[PBEsol] YAgSTe (Pmm2): cell volume per atom = 24.5 Å³/atom
[WC] tetragonal CsBr2F (No. 123): formation energy from the elements = -1.63 eV atom⁻¹
[r2SCAN] rhombohedral barium hexafluorostannate (BaSnF6) (No. 148): calculated Eg^dir = 6.290 eV
[r2SCAN] orthorhombic sodium copper chromium fluoride (Na2CuCrF6) (No. 58): net magnetic moment μ = 0.30 μ_B/atom
[PBEsol] CuP2 (P21/c), +0.8% uniaxial strain along [010] (remark: doubtful): average high-frequency dielectric constant = 17.45, n∞ (orientational average) = 4.177 [experiment: CuP2 (monoclinic, P21/c): electronic permittivity 10.5 (film, 300 K, spectroscopic ellipsometry)]
[MACE-MPA-0+D3(BJ) (machine-learned potential)] trigonal zirconium titanium sulfide (ZrTiS4) (No. 164), (0001) biaxial strain, ε = -2.4%: strain-induced change in total energy = 13.70 meV/atom, direction-averaged in-plane stress σip (positive for tension) = -4.637 GPa
[EAM (force field)] tetragonal Pt-Al compound PtAl4 (No. 87) (remark: without LO-TO splitting): highest-frequency Γ mode without LO–TO splitting = 297 cm⁻¹
[PBE+D3(BJ)] VWSe4 (P-6m2): theoretical density = 7.776 g/cm3, mean distance to the closest neighbouring atom = 2.508 angstrom, unit-cell edge length a = 3.296 angstrom, lattice parameter c = 12.50 angstrom, average of the 6 shortest interatomic distances from the V site = 2.480 angstrom
[PBEsol] cubic perovskite NbBaO3: Poisson's ratio from the Hill-averaged bulk and shear moduli = 0.277, polycrystalline longitudinal elastic wave velocity vl = 6.805 km s⁻¹, aggregate shear-wave velocity VS = 3.779 km s⁻¹, Debye temperature from elastic constants = 526.0 K
[MACE-MPA-0 (machine-learned potential)] patronite VS4 (C2/c) (remark: doubtful: it includes the strain energy of another functional's geometry): formation energy from the elements = -0.53 eV atom⁻¹
[PBE] orthorhombic Ag-Cu-Sn compound Ag5CuSn2 (No. 25), (100) biaxial strain, ε = -3%: DOS within ~0.2 eV of EF = 0.275 states/eV per atom, direction-averaged in-plane stress σip (positive for tension) = -3.602 GPa
[MACE-MPA-0 (machine-learned potential)] rhombohedral Nb-V-Sn compound Nb3V3Sn2 (No. 155): lowest optical-branch frequency at the BZ center (negative for an imaginary mode) = 76.23 cm⁻¹
[PBEsol] rhombohedral copper indium aluminum oxide (Cu2InAlO4) (No. 166): effective mass of electrons = 0.53 m0
[PBEsol] rhombohedral germanium monotelluride, -2.4% (0001) biaxial strain, out-of-plane dimension fixed (remark: without LO-TO splitting): highest-frequency Γ mode without LO–TO splitting = 121 cm⁻¹ [experiment: unstrained GeTe (rhombohedral, R3m): highest zone-centre phonon 122 cm⁻¹ (A1 mode, Raman)]
[PET-OMAD-S+D3(BJ) (machine-learned potential)] monoclinic Al8Se7S (No. 6): lowest optical-branch frequency at the BZ center (negative for an imaginary mode) = 29.34 cm⁻¹
[PBE] hexagonal Hf-Mn-Sn compound HfMn6Sn6 (No. 191), (0001) biaxial strain, ε = -0.75%: lattice strain Δd/d0 of the (0001) planes = 0.308 %
[GFN1-xTB (tight binding)] WS2, sheet, +3% biaxial strain in its plane (remark: without LO-TO splitting): highest-frequency Γ mode without LO–TO splitting = 429 cm⁻¹
[PET-OMat-S (machine-learned potential)] rhombohedral AlIn3As3P (No. 160): cell volume per atom = 27.2 Å³/atom
[PBE] orthorhombic barium carbonate (BaCO3) (No. 62): effective mass of electrons = 0.59 m0
[rVV10] WMo3S4Te4 (P3m1): unit-cell edge length a = 3.402 angstrom, lattice parameter c = 26.64 angstrom, theoretical density = 6.905 g/cm3, mean distance to the closest neighbouring atom = 2.585 angstrom
[vdW-DF-cx] rock-salt zirconium mononitride (No. 225): single-crystal elastic constant C44 = 118.8 GPa, Poisson's ratio from the Hill-averaged bulk and shear moduli = 0.257, polycrystalline longitudinal elastic wave velocity vl = 8.112 km s⁻¹, aggregate shear-wave velocity VS = 4.640 km s⁻¹, Debye temperature from elastic constants = 671.6 K [experiment: C44 138 GPa (rock salt), Poisson's ratio 0.25, Debye temperature 515 K (calorimetric, heat capacity)]
[PBE] hexagonal GeHfO4 (No. 186): cell volume per atom = 25.7 Å³/atom [experiment: GeHfO4 (I41/a): volume 10.34 Å³/atom (diffraction)]
[PBE+D3(BJ)] trigonal Al4Se3S (No. 156), (0001) biaxial strain, ε = +1.5%: lattice strain Δd/d0 of the (0001) planes = -0.846 %
[SCAN] Zn5S3SeTe (Imm2): calculated band gap = 1.52 eV
[PBE] tetragonal rubidium lithium barium chloride (RbLiBa2Cl6) (No. 123), under an applied pressure of 3 GPa: unit-cell edge length a = 5.744 angstrom, lattice parameter c = 11.51 angstrom, theoretical density = 2.536 g/cm3, mean distance to the closest neighbouring atom = 3.097 angstrom
[PBEsol] Ga5AlN6 (P3m1): Debye temperature from elastic constants = 647.6 K
[rev-vdW-DF2] monoclinic Pt5S3Se7 (No. 8): DOS within ~0.4 eV of EF = 0.204 states/eV per atom
[LDA] hexagonal Co6ZrGe3Si3 (No. 187) (remark: doubtful: it includes the strain energy of another functional's geometry): formation energy from the elements = -0.54 eV atom⁻¹
[MACE-MPA-0 (machine-learned potential)] hexagonal scandium cobalt silicide (ScCo4Si) (No. 187): cell volume per atom = 13.0 Å³/atom
[SevenNet-0 (machine-learned potential)] tetragonal SbGa2P3 (No. 119): cell volume per atom = 23.2 Å³/atom
[GW (G₀W₀@PBE)] Al2SeS (P-6m2), on the lattice of Ga2SeS: calculated Eg^dir = 3.210 eV
[PET-OMat-S (machine-learned potential)] orthorhombic GeSi4C4Sn (No. 44): polycrystalline shear modulus in the Voigt-Reuss-Hill approximation = 91.19 GPa, VRH-averaged elastic modulus E = 226.7 GPa